GaAl2As2Sb [Imm2]
functional: HSE06@PBE
calculated Eg^dir: 1.764 eV

stishovite (silicon dioxide) [P4₂/mnm]
functional: WC
calculated Eg^dir: 4.999 eV
experimental value: optical gap = 8.75 eV (single crystal, 290 K, optical absorption threshold)

Ti2Pt2SiGe [P-4m2], -1.2% uniaxial strain along [100]
functional: GW (G0W0@PBEsol)
calculated Eg^dir: 1.219 eV

YScGaN₃ [Imm2]
functional: HSE03
calculated Eg^dir: 2.554 eV

ordered Cd₀.₅Zn₀.₅O [P3m1], -1.5% equibiaxial strain in (0001), other strain components zero
functional: PBEsol0
calculated Eg^dir: 2.072 eV

ReSSe [P1̄], -2% biaxial strain parallel to (001)
functional: HSE06@PBE
calculated Eg^dir: 1.898 eV
experimental value: unstrained ReSSe (alloy, P-1): optical gap = 1.39 eV (exciton peak in optical absorption)

MgCd3Zn2S6 [P3m1], +2% biaxial strain in the (0001) plane, other dimensions held
functional: HSE06@PBE
calculated Eg^dir: 2.304 eV

InSbSTe₂, two-dimensional (2D) nanosheet
functional: PBE+SOC
calculated Eg^dir: 0.659 eV

HfPtS₄ [P2/m], under uniaxial strain of +3% in the [100] direction
functional: GW (G0W0@PBE)
calculated Eg^dir: 1.701 eV

LuAgZnP₂ [P3m1], under uniaxial strain of +2% in the [0001] direction
functional: PBE
calculated Eg^dir: 0.728 eV

GaAlO₃ [R3c]
functional: PBE
calculated Eg^dir: 3.736 eV
experimental value: GaAlO3 (alloy, R-3c): band gap = 6.45 eV (film, XPS energy-loss onset)

beta-GaSe [P63/mmc], +2.25% shear strain between [1-100] and [0001]
functional: HSE06@PBE
calculated Eg^dir: 1.594 eV
experimental value: unstrained GaSe (P63/mmc): smallest direct gap = 1.97 eV (powder, diffuse reflectance)

ZrSi5C6 [P3m1]
functional: RPBE
calculated Eg^dir: 1.025 eV

ordered Sn₀.₁₂₅Ge₀.₁₂₅Si₀.₇₅ [P4̄2m], under uniaxial strain of +1.5% in the [110] direction
functional: HSE06@PBE
calculated Eg^dir: 0.657 eV

strontium hafnium selenide [Pm3̄m]
functional: PBEsol
calculated Eg^dir: 0.751 eV

In3GaSe3S [P3m1], +2.4% biaxial strain in the (0001) plane
functional: PBE+D3(BJ)
remark: doubtful: the gap is so narrow that the bands may be crossed or inverted
calculated Eg^dir: 0.058 eV

rutile hafnia
functional: r2SCAN
calculated Eg^dir: 4.473 eV
experimental value: HfO2 (monoclinic, P21/c): smallest direct gap = 5.61 eV (powder, 300 K, diffuse reflectance)

cadmium dolomite (Mg₀.₅Cd₀.₅CO₃), -1.5% equibiaxial strain in (0001), other strain components zero
functional: HSE06@PBE
calculated Eg^dir: 6.371 eV

Tl₂SeBr₆ [Fm3̄m]
functional: HSE06@PBE
calculated Eg^dir: 2.640 eV

ferric bromide [R3̄], +2.4% equibiaxial strain in (0001), other strain components zero
functional: HSE03
calculated Eg^dir: 2.037 eV
largest atomic spin magnetic moment: 4.063 Bohr magnetons
experimental value: unstrained FeBr3 (R-3): ordered moment = 4.9 μB (single crystal, for Fe, 4.8 K, single-crystal neutron diffraction)

ordered Mg₀.₅Cd₀.₅HfO₃ [R3]
functional: WC
calculated Eg^dir: 3.458 eV

tetragonal SZO [I4/mcm], under uniaxial strain of -1.6% in the [001] direction
functional: PBE
calculated Eg^dir: 3.736 eV

ordered Sc₀.₅In₀.₅N [R3̄m], +2% biaxial strain parallel to (101̄0)
functional: HSE06
calculated Eg^dir: 3.075 eV

ordered Sn₀.₄Si₀.₆ [C2/m]
functional: HSE06@PBE
calculated Eg^dir: 0.830 eV